First-principles data

A neutral vacancy on the Ni sublattice (VNi) (site 2 of 2) in KNiPS4 (space group P4_2/mnm) (28-atom cell, μi = μi(pure element)) was studied in DFT-PBEsol (remark: doubtful), where its defect formation enthalpy ΔHf equals 2.12 eV.
La2Mg17 (space group R-3m) was studied in DFT-r2SCAN, where its density of states within about 0.4 eV of the Fermi energy equals 0.421 states/eV per atom.
Within DFT-r2SCAN, the (100) ordered Hf0.5Zr0.5O2 surface (space group Pmmn) (5.4 Å thick film) (remark: doubtful: it includes the strain energy of another functional's geometry) is found to have a surface energy σ of 1.95 J/m².
Within DFT (LDA), TaCr4NbC6 (space group Pmmm) (remark: doubtful) is found to have a magnetic moment per atom of 0.41 μB per atom.
Within DFT-PBE, a (001)-oriented film of AuGa (t ≈ 13 Å, outermost Ga atoms replaced with Zn) is found to have a density of states within about 0.2 eV of the Fermi energy of 0.316 states/eV per atom.
Within DFT-PBEsol, the (100) TiVO4 surface (space group P-42_1m) (6.8 Å thick film) (remark: doubtful) is found to have a density of states within about 0.2 eV of the Fermi energy of 0.297 states/eV per atom and a DOS spin polarization near EF of 70.83 %.
Within DFT-PBEsol, neutral antisite S on the Te sublattice (STe) (next to 3 Sb) in a sheet of SnSb2S2Te2 (-0.5% in-plane biaxial strain, 28-atom supercell, referenced to the pure elements) is found to have a defect formation enthalpy ΔHf of -0.23 eV.
Within HSE06@PBE, neutral interstitial Se (Se_i) in wurtzite cadmium(II) selenide (space group P6_3mc) (36-atom host supercell) is found to have a theoretical largest gap near EF of 1.171 eV and a theoretical electronic gap between occupied and empty levels of 1.171 eV. In the lab, undoped CdSe (P63mc) shows a band gap of 1.7 eV (300 K).
the (100) tetragonal hafnium(IV) oxide surface (8.9 Å thick film) was studied in DFT-PBEsol, where its electron affinity equals 1.84 eV. In experiments on HfO2 (phase not stated), the electron affinity is 2.7 eV.
Within DFT-PBE, the (11-20) surface of Pb3CdTe4 (space group R-3m) (6.7 Å film) is found to have a theoretical lowest direct bandgap of 0.305 eV.
Nb (columbium) was studied in PW91, where its mean atomic volume equals 18.0 Å^3/atom. In experiments on it, the volume is 17.98 Å³/atom (diffraction).
Within DFT (LDA), spinel cadmium selenochromite (space group Fd-3m) (remark: doubtful: the gap is so narrow that the bands may be crossed or inverted) is found to have a theoretical energy gap of 0.12 eV. As measured, it has a band gap of 1.3 eV (300 K).